tetragonal germania, P = 5 GPa by r2SCAN → G_Hill 153.2 GPa, polycrystalline Young's modulus (Hill) 388.3 GPa, elastic stiffness coefficient c11 356.4 GPa, elastic stiffness coefficient c12 223.2 GPa, elastic stiffness coefficient c13 196.6 GPa [expt.: GeO2 (P42/mnm) at ambient pressure: C11 337.2 GPa (single crystal, ultrasonics), C12 188.2 GPa (single crystal, ultrasonics); GeO2 (rutile structure, P42/mnm) at ambient pressure: shear modulus 150.8 GPa (298 K, isotropic average), C13 187.4 GPa (298 K); GeO2 (tetragonal, P42/mnm) at ambient pressure: Young's modulus 378 GPa (isotropic average)]
TaSTe [F-43m] by PET-OMat-S (machine-learned potential) (remark: doubtful: the cell is unstable against strain in DFT) → G_Hill 14.90 GPa, polycrystalline Young's modulus (Hill) 41.11 GPa, elastic stiffness coefficient c11 73.60 GPa, elastic stiffness coefficient c12 48.24 GPa, elastic stiffness coefficient c44 16.60 GPa, ν (Hill average) 0.379
Cs2PdC2 [P-3m1] by LDA → G_Hill 14.23 GPa, polycrystalline Young's modulus (Hill) 37.99 GPa, elastic stiffness coefficient c11 38.71 GPa, elastic stiffness coefficient c12 22.66 GPa, elastic stiffness coefficient c13 12.45 GPa
SrPbO2 [R-3m], P = 4 GPa by PET-MAD-S 1.6 (machine-learned potential) → G_Hill 51.72 GPa, polycrystalline Young's modulus (Hill) 134.1 GPa, elastic stiffness coefficient c11 177.1 GPa, elastic stiffness coefficient c12 72.70 GPa, elastic stiffness coefficient c13 82.53 GPa, elastic stiffness coefficient c33 159.1 GPa
CuO [P63mc] by PET-MAD-S 1.6 (machine-learned potential) → G_Hill 13.77 GPa, polycrystalline Young's modulus (Hill) 40.15 GPa, elastic stiffness coefficient c11 162.0 GPa, elastic stiffness coefficient c12 141.3 GPa, elastic stiffness coefficient c13 154.1 GPa, elastic stiffness coefficient c33 259.4 GPa [expt.: CuO (C2/c): shear modulus 47 GPa (polycrystal, measured elastic data extrapolated to full density), Young's modulus 125 GPa (polycrystal, measured elastic data extrapolated to full density)]
GaYN2 [P-6m2] by PET-OMat-S (machine-learned potential) → G_Hill 44.33 GPa, polycrystalline Young's modulus (Hill) 119.2 GPa, elastic stiffness coefficient c11 171.2 GPa, elastic stiffness coefficient c12 136.8 GPa, elastic stiffness coefficient c13 76.83 GPa, elastic stiffness coefficient c33 222.3 GPa
antiperovskite Sc3InB [Pm-3m] by PET-OMat-S (machine-learned potential) → G_Hill 47.20 GPa, polycrystalline Young's modulus (Hill) 117.3 GPa, elastic stiffness coefficient c11 149.2 GPa, elastic stiffness coefficient c12 39.28 GPa, elastic stiffness coefficient c44 42.64 GPa, ν (Hill average) 0.242
B3 aluminum arsenide by PBE → G_Hill 39.64 GPa, polycrystalline Young's modulus (Hill) 99.43 GPa, energy relative to the P63/mmc phase -243.2 meV atom⁻¹ [expt.: shear modulus 44 GPa, Young's modulus 116 GPa]
Ca3Mg3Gd2 [R-3m] by PET-OMat-S (machine-learned potential) → G_Hill 12.02 GPa, polycrystalline Young's modulus (Hill) 31.32 GPa, elastic stiffness coefficient c11 49.87 GPa, elastic stiffness coefficient c12 20.82 GPa, elastic stiffness coefficient c13 10.28 GPa, elastic stiffness coefficient c33 55.76 GPa
AgCuTl2S4 [I-4] by PBEsol (remark: doubtful) → G_Hill 18.20 GPa, polycrystalline Young's modulus (Hill) 49.75 GPa, elastic stiffness coefficient c11 74.19 GPa, elastic stiffness coefficient c12 56.01 GPa, elastic stiffness coefficient c13 55.35 GPa, elastic stiffness coefficient c33 78.18 GPa
TaW2Mo [Pmmm] by PET-MAD-S 1.6 (machine-learned potential) → G_Hill 97.73 GPa, polycrystalline Young's modulus (Hill) 252.7 GPa, ν (Hill average) 0.293, polycrystalline longitudinal sound velocity 4.511 km/s, isotropic aggregate VS 2.442 km/s, Debye temperature ΘD from the average sound velocity 319.8 K
ScCu2GaO4 [P-3m1] by PBEsol → G_Hill 50.14 GPa, polycrystalline Young's modulus (Hill) 135.7 GPa, elastic stiffness coefficient c11 215.6 GPa, elastic stiffness coefficient c12 80.64 GPa, elastic stiffness coefficient c13 109.0 GPa
HfVNb2Si8 [Imm2] by MACE-MPA-0 (machine-learned potential) → G_Hill 82.78 GPa, polycrystalline Young's modulus (Hill) 211.7 GPa, ν (Hill average) 0.279, polycrystalline longitudinal sound velocity 6.714 km/s, isotropic aggregate VS 3.719 km/s, Debye temperature ΘD from the average sound velocity 502.4 K
HfWC [Pnma] by MACE-MPA-0 (machine-learned potential) → G_Hill 74.55 GPa, polycrystalline Young's modulus (Hill) 201.0 GPa
Cu3Au-type MnNi3 by MEAM (force field) → G_Hill 71.22 GPa, polycrystalline Young's modulus (Hill) 188.2 GPa, elastic stiffness coefficient c11 238.4 GPa, elastic stiffness coefficient c12 143.4 GPa, elastic stiffness coefficient c44 93.46 GPa, ν (Hill average) 0.321
2H-gallium antimonide by AM05 (remark: doubtful) → G_Hill 29.14 GPa, polycrystalline Young's modulus (Hill) 72.23 GPa, elastic stiffness coefficient c11 91.59 GPa, elastic stiffness coefficient c12 32.17 GPa, elastic stiffness coefficient c13 16.38 GPa, elastic stiffness coefficient c33 102.4 GPa [expt.: GaSb (F-43m): shear modulus 34 GPa (polycrystal, 298 K); GaSb (cubic, F-43m): Young's modulus 76 GPa (298 K)]
nevskite (bismuth monoselenide) by PBE+D3(BJ) → G_Hill 22.09 GPa, polycrystalline Young's modulus (Hill) 56.38 GPa, elastic stiffness coefficient c11 81.23 GPa, elastic stiffness coefficient c12 29.48 GPa, elastic stiffness coefficient c13 29.70 GPa, elastic stiffness coefficient c33 48.89 GPa
cubic BaPbO3 [Pm-3m] by PBE → G_Hill 63.38 GPa, polycrystalline Young's modulus (Hill) 154.3 GPa, elastic stiffness coefficient c11 194.5 GPa, elastic stiffness coefficient c12 39.15 GPa, elastic stiffness coefficient c44 55.30 GPa, ν (Hill average) 0.217
ordered GaP0.2As0.8 [I-4] by PET-OMat-S (machine-learned potential) → G_Hill 40.21 GPa, polycrystalline Young's modulus (Hill) 99.45 GPa, elastic stiffness coefficient c11 108.6 GPa, elastic stiffness coefficient c12 35.92 GPa, elastic stiffness coefficient c13 44.31 GPa, elastic stiffness coefficient c33 100.3 GPa
In2CS [R3m] by vdW-DF2 → G_Hill 23.35 GPa, polycrystalline Young's modulus (Hill) 60.17 GPa, elastic stiffness coefficient c11 93.86 GPa, elastic stiffness coefficient c12 33.12 GPa, elastic stiffness coefficient c13 20.86 GPa, elastic stiffness coefficient c33 90.78 GPa
SrAg4PbO4 [C2] by MACE-MPA-0 (machine-learned potential) → G_Hill 11.13 GPa, polycrystalline Young's modulus (Hill) 30.21 GPa, ν (Hill average) 0.357, polycrystalline longitudinal sound velocity 2.689 km/s, isotropic aggregate VS 1.269 km/s, Debye temperature ΘD from the average sound velocity 159.4 K
lithium gallium oxide [P4_12_12] by MACE-MPA-0 (machine-learned potential) → G_Hill 42.76 GPa, polycrystalline Young's modulus (Hill) 109.9 GPa, elastic stiffness coefficient c11 122.6 GPa, elastic stiffness coefficient c12 60.63 GPa, elastic stiffness coefficient c13 62.42 GPa, elastic stiffness coefficient c33 154.1 GPa
SrMg2Bi2 [P-3m1] by PET-OMat-S (machine-learned potential) → G_Hill 20.27 GPa, polycrystalline Young's modulus (Hill) 50.03 GPa, elastic stiffness coefficient c11 58.91 GPa, elastic stiffness coefficient c12 18.40 GPa, elastic stiffness coefficient c13 18.06 GPa, elastic stiffness coefficient c33 55.55 GPa
BaRuBi2 [I4/mmm] by SevenNet-l3i5 (machine-learned potential) → G_Hill 15.32 GPa, polycrystalline Young's modulus (Hill) 41.24 GPa, elastic stiffness coefficient c11 83.61 GPa, elastic stiffness coefficient c12 45.45 GPa, elastic stiffness coefficient c13 31.12 GPa, elastic stiffness coefficient c33 46.66 GPa
ordered AlSe0.75S0.25 [P3m1] by r2SCAN+D3(BJ) → G_Hill 19.16 GPa, polycrystalline Young's modulus (Hill) 47.80 GPa, elastic stiffness coefficient c11 104.6 GPa, elastic stiffness coefficient c12 28.88 GPa, elastic stiffness coefficient c13 9.03 GPa
Sn2Ge3Si7 [P3m1] by SevenNet-0 (machine-learned potential) → G_Hill 26.66 GPa, polycrystalline Young's modulus (Hill) 70.21 GPa, elastic stiffness coefficient c11 98.30 GPa, elastic stiffness coefficient c12 45.06 GPa, elastic stiffness coefficient c13 41.94 GPa, elastic stiffness coefficient c33 121.6 GPa
Al2TaNbO8 [I-4m2] by MACE-MPA-0 (machine-learned potential) → G_Hill 65.10 GPa, polycrystalline Young's modulus (Hill) 178.2 GPa, elastic stiffness coefficient c11 442.1 GPa, elastic stiffness coefficient c12 115.3 GPa, elastic stiffness coefficient c13 138.2 GPa, elastic stiffness coefficient c33 374.9 GPa
Ba2GaSbO6 [P4/mmm] by LDA → G_Hill 108.9 GPa, polycrystalline Young's modulus (Hill) 265.5 GPa, elastic stiffness coefficient c11 312.2 GPa, elastic stiffness coefficient c12 90.97 GPa, elastic stiffness coefficient c13 91.57 GPa, elastic stiffness coefficient c33 251.9 GPa
Sr2WTeO8 [I-4] by SevenNet-0 (machine-learned potential) → G_Hill 25.13 GPa, polycrystalline Young's modulus (Hill) 66.40 GPa, elastic stiffness coefficient c11 102.7 GPa, elastic stiffness coefficient c12 54.66 GPa, elastic stiffness coefficient c13 39.79 GPa, elastic stiffness coefficient c33 88.29 GPa
Ni3Pd [C2/m] by MACE-MPA-0 (machine-learned potential) → G_Hill 81.29 GPa, polycrystalline Young's modulus (Hill) 213.8 GPa, ν (Hill average) 0.315, polycrystalline longitudinal sound velocity 5.576 km/s, isotropic aggregate VS 2.899 km/s, Debye temperature ΘD from the average sound velocity 420.4 K
cubic HfO2 [Fm-3m] by PET-OMAD-S (machine-learned potential) → G_Hill 132.2 GPa, polycrystalline Young's modulus (Hill) 341.2 GPa, energy relative to the P21/c phase 68.85 meV atom⁻¹ [expt.: HfO2 (P21/c): shear modulus 109.2 GPa (powder, sonic resonance at room temperature), Young's modulus 283.6 GPa (powder, sonic resonance at room temperature)]
Ca3TiO5 [I4/mcm] by MACE-MPA-0 (machine-learned potential) → G_Hill 38.60 GPa, polycrystalline Young's modulus (Hill) 101.0 GPa, elastic stiffness coefficient c11 145.3 GPa, elastic stiffness coefficient c12 43.64 GPa, elastic stiffness coefficient c13 63.22 GPa, elastic stiffness coefficient c33 167.6 GPa